DFT (r2SCAN) run on Na5UO2(HSO4)(SO4)3·H2O [P-1] finished: field gradient Vzz (U) = 101 ×10²¹ V/m², field gradient's asymmetry (U) = 0.07
r²SCAN+rVV10 run on (NO)(BrF4) [I4cm] finished: electron mass (in the ab plane) = 2.8 m_e, electron mass (along c) = 6.3 m_e
DFT (r2SCAN) run on monoclinic Sc2W3O12 [P2/c, No. 13] finished: field gradient Vzz (Sc) = -1.92 ×10²¹ V/m², field gradient's asymmetry (Sc) = 0.25, quadrupole coupling size (Sc) = 10.2 MHz, highest NQR line (Sc) = 2.17 MHz
DFT (r2SCAN) run on BiSc(BO3)2 [R-3] finished: electron effective mass = 1.10 m_e
DFT (r2SCAN) run on orthorhombic Y3IrPd2 [Cmmm, No. 65] finished: shear modulus = 37.5 GPa, Young's modulus = 101 GPa, Poisson ratio = 0.34, density = 8.90 g/cm³, hydrostatic bulk modulus = 108 GPa, universal anisotropy index = 0.00
r²SCAN+rVV10 run on monoclinic Ba6Se3SBr2 [C2/m, No. 12] finished: quadrupole coupling size (Br) = 10.5 MHz, highest NQR line (Br) = 5.25 MHz
DFT (r2SCAN) run on orthorhombic Ca2PdSn [Amm2, No. 38] (remark: metallic, and in good metals electrons carry most of the heat) finished: bulk over shear modulus = 3.30, longitudinal sound speed = 3.47 km/s, transverse sound speed = 1.61 km/s, mean sound speed = 1.82 km/s, Debye temperature = 179 K, minimum lattice thermal conductivity = 0.41 W/(m K)
DFT (r2SCAN) run on RaCN2 [R-3m] finished: hole mass (in the ab plane) = 1.8 m_e, hole mass (along c) = 1.0 m_e
DFT (r2SCAN) run on tetragonal TiVAl2 [P4/mmm, No. 123] finished: field gradient Vzz (Ti) = 3.01 ×10²¹ V/m², field gradient's asymmetry (Ti) = 0.00, quadrupole coupling size (Ti) = 18.0 MHz, highest NQR line (Ti) = 3.85 MHz, field gradient Vzz (V) = 1.91 ×10²¹ V/m², field gradient's asymmetry (V) = 0.00
DFT (r2SCAN) run on NbRu2Zn [P4/mmm] finished: interband ε2 (0.5 eV) = 41, interband ε2 (0.75 eV) = 38, interband ε2 (1 eV) = 22, interband ε2 (1.25 eV) = 14, interband ε2 (1.5 eV) = 13, interband ε2 (2 eV) = 29
DFT (r2SCAN) run on hexagonal Laves phase PrOs2 finished: volume = 19.0 Å³/atom [measured: PrOs2 (Fd-3m): volume = 18.75 Å³/atom (diffraction)]
DFT (r2SCAN) run on cubic KRaGdWO6 [F-43m, No. 216] finished: mean Bader charge (K) = 0.85 e, mean Bader charge (Ra) = 1.64 e, mean Bader charge (Gd) = 2.16 e, mean Bader charge (W) = 3.15 e, mean Bader charge (O) = -1.30 e
DFT (r2SCAN) run on Fe4Pd15Sb [P4/mmm] finished: magnetic moment = 0.00 μB/atom
DFT (r2SCAN) run on monoclinic MnPd3Ga2 [P2/m, No. 10] finished: formation energy = -0.57 eV/atom
r²SCAN+U run on NiMnAsO6 [P-31c] finished: spin polarisation at Fermi level = -100 %
DFT (r2SCAN) run on tetragonal YScNiRu [P4mm, No. 99] finished: calculated band gap = 0.00 eV